DFT results

At the DFT-r2SCAN level, the neutral Va_Mg defect in spinel MgSc2S4 (28-atom cell) shows an average outward displacement of the defect's nearest neighbors of 0.035 angstrom and a largest displacement of a host atom of 0.039 angstrom.
According to MACE-MPA-0 (machine-learned potential), Hf3WO8 (Cmmm) has a bulk modulus K of 198 GPa.
According to DFT-PBEsol, LaRu3Si2 (P6/mmm, no. 191) has an a-axis length of 5.639 angstrom and a c of 3.559 angstrom. Measurements on LaRu3Si2 (P6/mmm) find a = 5.676, c = 3.558 Å (powder XRD at room temperature).
According to DFT-PBEsol, the As_Se defect in ordered MgTe0.25Se0.75 (P-43m, no. 215) (1 in 12) has a net spin magnetic moment per cell of 0.999 Bohr magnetons and a highest spin magnetic moment among all atomic sites of 0.256 Bohr magnetons.
According to AM05, the (11-20) NaBiTe2 surface (R-3m, no. 166) (9.0 Å film) has an EA of 3.6 eV.
According to revPBE, the (11-20) ordered Cd0.5Zn0.5Se surface (R3m, no. 160) (6.1 Å film) (remark: doubtful: it includes the strain energy of another functional's geometry) has an E_surf of 0.2 J m-2.
At the DFT-PBE level, the (110) Zr5CN4 surface (I4/mmm, no. 139) (9.2 Å film) shows a mean nearest-neighbour distance of 2.210 angstrom, a vertical distance between the film's topmost and bottommost nuclei of 7.107 angstrom and a closest atom–atom distance of 2.107 angstrom.
According to DFT-r2SCAN, the Pb_Al defect in ordered In0.25Al0.75As (P-43m, no. 215) (1 in 12) (remark: doubtful: it includes the strain energy of another functional's geometry) has a ΔE_sub of 2.1 eV.
According to DFT-r2SCAN, the neutral Va_Co defect in MnCoNi6 (P4/mmm, no. 123) (32-atom cell) has an average DOS within approximately ±0.4 eV of the Fermi level of 0.771 states/eV per atom, a spin polarisation near the Fermi level of -58.88 %, a net spin magnetic moment per cell of 37.14 Bohr magnetons and a highest spin magnetic moment among all atomic sites of 3.627 Bohr magnetons.
At the PBE+D3(BJ) level, the Zn_Ga defect (site 2 of 2) in ordered In0.5Ga0.5S0.25Se0.75 (P3m1, no. 156) (1 in 8) shows an a-axis length of 3.875 angstrom, a c of 16.05 angstrom, a mean dopant–neighbour distance over the 4 closest atoms of 2.505 angstrom and a relative change in volume per atom of -0.993 %.
At the HSE03 level, the Ti_Hf defect in HfZr2S6 (P-3m1, no. 164) (1 in 4) shows a calculated maximum bandgap in the neighbourhood of the Fermi energy of 1.308 eV and a calculated gap between the highest occupied and lowest unoccupied levels of 1.308 eV.
According to optB88-vdW, a two-dimensional crystal of ordered Hf0.5Zr0.5Se2 has an E_vac − E_VBM of 5.8 eV.